First-principles data

- Sr8Ca7CuO16 (Fmmm): r2SCAN0 maximum magnetic moment on an individual atom 0.76 μB, saturation magnetisation μ_0M_s 0.02 T, energy of the lowest non-ferromagnetic order relative to the ferromagnetic state -1 meV per magnetic atom
- KSrSc6Au8Ge8 (P3m1): r²SCAN (remark: the magnetic order is undecided) maximum magnetic moment on an individual atom 0.16 μB, saturation magnetisation μ_0M_s 0.02 T, unsigned degree of spin polarisation at E$_F$ 13 %
- MnAg$_5$In$_2$ (Pmm2, #25): r²SCAN maximum magnetic moment on an individual atom 4.24 μB, saturation magnetisation μ_0M_s 0.34 T, unsigned degree of spin polarisation at E$_F$ 4 %, energy of the lowest non-ferromagnetic order relative to the ferromagnetic state 20 meV per magnetic atom
- CaMnTeO$_6$ (P312, #149): r2SCAN+U maximum magnetic moment on an individual atom 2.61 μB, saturation magnetisation μ_0M_s 0.00 T, energy of the lowest non-ferromagnetic order relative to the ferromagnetic state -1 meV per magnetic atom
- V$_5$S$_9$ (C2/m, #12): r²SCAN maximum magnetic moment on an individual atom 1.55 μB, saturation magnetisation μ_0M_s 0.32 T, unsigned degree of spin polarisation at E$_F$ 100 %, energy of the lowest non-ferromagnetic order relative to the ferromagnetic state 8 meV per magnetic atom
- MgCoGa (P4/nmm, #129): r²SCAN maximum magnetic moment on an individual atom 1.00 μB, saturation magnetisation μ_0M_s 0.00 T, unsigned degree of spin polarisation at E$_F$ 0.00 %, energy of the lowest non-ferromagnetic order relative to the ferromagnetic state -14 meV per magnetic atom
- alpha-Mn2V2O7 (P-1): r2SCAN+U (remark: the magnetic order is undecided) maximum magnetic moment on an individual atom 4.18 μB, saturation magnetisation μ_0M_s 0.83 T, energy of the lowest non-ferromagnetic order relative to the ferromagnetic state -1 meV per magnetic atom; vs observed: ordered moment = 5.19 μB (alpha, triclinic, single crystal, for Mn, 4 K, single-crystal neutron diffraction refinement)
- MgZrBr3 (C2/m): r²SCAN maximum magnetic moment on an individual atom 0.29 μB, saturation magnetisation μ_0M_s 0.00 T, energy of the lowest non-ferromagnetic order relative to the ferromagnetic state -11 meV per magnetic atom
- Pb$_2$MnO$_4$ (P4$_2$/mbc, #135): r²SCAN maximum magnetic moment on an individual atom 2.52 μB, saturation magnetisation μ_0M_s 0.00 T, energy of the lowest non-ferromagnetic order relative to the ferromagnetic state -5 meV per magnetic atom
- Sr$_3$Ir$_2$O$_9$ (R$\bar{3}$c, #167): r²SCAN maximum magnetic moment on an individual atom 0.93 μB, saturation magnetisation μ_0M_s 0.00 T, energy of the lowest non-ferromagnetic order relative to the ferromagnetic state -92 meV per magnetic atom
- Hg$_3$Cd$_8$MoTe$_8$Se$_4$ (Cm, #8): r2SCAN+rVV10 (remark: the magnetic order is undecided) maximum magnetic moment on an individual atom 2.54 μB, saturation magnetisation μ_0M_s 0.06 T, energy of the lowest non-ferromagnetic order relative to the ferromagnetic state -2 meV per magnetic atom
- Sc$_3$Zr$_2$N (P6$_3$/mmc, #194): r²SCAN (remark: the magnetic order is undecided) maximum magnetic moment on an individual atom 0.25 μB, saturation magnetisation μ_0M_s 0.00 T, unsigned degree of spin polarisation at E$_F$ 14 %, energy of the lowest non-ferromagnetic order relative to the ferromagnetic state 0.0 meV per magnetic atom
- Sc6NbTe7I7 (P321): r2SCAN+D4 maximum magnetic moment on an individual atom 1.33 μB, saturation magnetisation μ_0M_s 0.00 T, energy of the lowest non-ferromagnetic order relative to the ferromagnetic state -48 meV per magnetic atom
- Gd$_2$VO$_2$Se$_2$ (R$\bar{3}$m, #166): r²SCAN maximum magnetic moment on an individual atom 6.86 μB, saturation magnetisation μ_0M_s 0.00 T, energy of the lowest non-ferromagnetic order relative to the ferromagnetic state -33 meV per magnetic atom
- La$_9$In$_3$C$_2$ (P$\bar{3}$m1, #164): r2SCAN+rVV10 (remark: the magnetic order is undecided) maximum magnetic moment on an individual atom 0.04 μB, saturation magnetisation μ_0M_s 0.03 T, unsigned degree of spin polarisation at E$_F$ 5 %
- FeGaN2 (I-42d): r²SCAN maximum magnetic moment on an individual atom 3.38 μB, saturation magnetisation μ_0M_s 0.00 T, energy of the lowest non-ferromagnetic order relative to the ferromagnetic state -552 meV per magnetic atom
- Ta$_3$V$_{14}$S$_{32}$ (P$\bar{3}$m1, #164): r²SCAN (remark: the magnetic order is undecided) maximum magnetic moment on an individual atom 1.67 μB, saturation magnetisation μ_0M_s 0.19 T, energy of the lowest non-ferromagnetic order relative to the ferromagnetic state -5 meV per magnetic atom
- Ca2Pt2O7 (Fd-3m): r²SCAN maximum magnetic moment on an individual atom 0.30 μB, saturation magnetisation μ_0M_s 0.17 T, unsigned degree of spin polarisation at E$_F$ 76 %, energy of the lowest non-ferromagnetic order relative to the ferromagnetic state 13 meV per magnetic atom
- Ti21Ge11 (Amm2): r²SCAN (remark: the magnetic order is undecided) maximum magnetic moment on an individual atom 0.09 μB, saturation magnetisation μ_0M_s 0.00 T, unsigned degree of spin polarisation at E$_F$ 2 %, energy of the lowest non-ferromagnetic order relative to the ferromagnetic state -1 meV per magnetic atom
- Lu$_5$Ge$_3$ (I4/mcm, #140): r²SCAN (remark: the magnetic order is undecided) maximum magnetic moment on an individual atom 0.10 μB, saturation magnetisation μ_0M_s 0.08 T, unsigned degree of spin polarisation at E$_F$ 14 %
- Sc$_2$CoAl$_3$ (P6$_3$/mmc, #194): r²SCAN maximum magnetic moment on an individual atom 0.61 μB, saturation magnetisation μ_0M_s 0.03 T, unsigned degree of spin polarisation at E$_F$ 7 %
- NaSr$_7$Zn$_8$O$_{16}$ (Cm, #8): r²SCAN (remark: the magnetic order is undecided) maximum magnetic moment on an individual atom 0.11 μB, saturation magnetisation μ_0M_s 0.02 T, unsigned degree of spin polarisation at E$_F$ 37 %, energy of the lowest non-ferromagnetic order relative to the ferromagnetic state 2 meV per magnetic atom
- Co$_{21}$PdAl$_{17}$Te$_2$ (I4mm, #107): r²SCAN (remark: the magnetic order is undecided) maximum magnetic moment on an individual atom 2.25 μB, saturation magnetisation μ_0M_s 0.21 T, unsigned degree of spin polarisation at E$_F$ 4 %, energy of the lowest non-ferromagnetic order relative to the ferromagnetic state 2 meV per magnetic atom
- NdCo2Al (#51): r²SCAN (remark: 4f moments left out; the magnetic order is undecided) maximum magnetic moment on an individual atom 1.97 μB, saturation magnetisation μ_0M_s 0.58 T, unsigned degree of spin polarisation at E$_F$ 12 %, energy of the lowest non-ferromagnetic order relative to the ferromagnetic state 2.4 meV per magnetic atom